Simulation summary

PET-OMat-S (machine-learned potential) gives Na2YInI6 (R3, rhombohedral) a ΔH_f of -1.29 eV per atom.
r2SCAN gives Mo3SnS7Se (P3m1, trigonal) (remark: doubtful: it includes the strain energy of another functional's geometry) a ΔH_f of -0.69 eV per atom.
BLYP predicts that BaCu2HfS4 (I222, orthorhombic) (remark: doubtful: it includes the strain energy of another functional's geometry) has a ΔH_f of -1.25 eV per atom.
PBEsol predicts that CsNaTe (P-6m2) has a ΔH_f of -0.93 eV per atom.
PBEsol gives ordered Ba0.25Sr0.75O2 (Immm, orthorhombic) a ΔH_f of -1.96 eV per atom.
PET-OMat-S (machine-learned potential) predicts that ordered Mg0.5Cd0.5S0.75Se0.25 (R3m, rhombohedral) has a ΔH_f of -1.00 eV per atom.
PBEsol gives RaCd2P2 (P-3m1, trigonal) a ΔH_f of -0.55 eV per atom.
LDA gives Ti2AgGa (Fm-3m, cubic) (remark: doubtful: it includes the strain energy of another functional's geometry) a ΔH_f of -0.21 eV per atom.
r2SCAN predicts that Sc2VAlN (P4/mmm, tetragonal) has a ΔH_f of -1.02 eV per atom.
HSE06 predicts that Gd3GaO (Pm-3m, cubic) (remark: not the ground state) has a ΔH_f of -1.37 eV per atom.
PBEsol gives LiTaIrGa (F-43m, cubic) a ΔH_f of -0.58 eV per atom.
optPBE-vdW predicts that PdAuAgSn (I-4m2) has a ΔH_f of -0.18 eV per atom.
r²SCAN+SOC predicts that Au3Zn2Al (Cmmm, orthorhombic) has a ΔH_f of -0.26 eV per atom.
When TiPd3 (P63/mmc) is measured, the formation enthalpy is -260 kJ/mol (powder, direct synthesis calorimetry). HSE06 gives L12 TiPd3 a ΔH_f of -0.77 eV per atom.
RPA@r²SCAN predicts that BaCa2MgO (P4/mmm) (remark: doubtful: it includes the strain energy of another functional's geometry) has a ΔH_f of -1.14 eV per atom.
vdW-DF2 gives ordered Ba0.75Sr0.25PtNi (Pmm2, orthorhombic) a ΔH_f of -0.58 eV per atom.
optB88-vdW predicts that HgIn2Se4 (P-42m, tetragonal) has a ΔH_f of -0.44 eV per atom.
PBEsol gives RbFeTe2 (C2/c) a ΔH_f of -0.43 eV per atom.
PBEsol gives TiPtZn (P4/nmm) a ΔH_f of -0.54 eV per atom.
PET-OMat-S (machine-learned potential) gives ZnCd2 (Fm-3m, cubic) a ΔH_f of 0.03 eV per atom.
PBEsol gives ordered LaW2PbSi0.5Ge0.5C (I4mm, tetragonal) a ΔH_f of -0.12 eV per atom.
r²SCAN+SOC gives HfNb2TaC4 (P2/m, monoclinic) a ΔH_f of -0.83 eV per atom.
r2SCAN gives In2GaAsBi2 (Cm, monoclinic) a ΔH_f of 0.04 eV per atom.
SCAN gives SbAuNiSn (P3m1, trigonal) a ΔH_f of -0.25 eV per atom.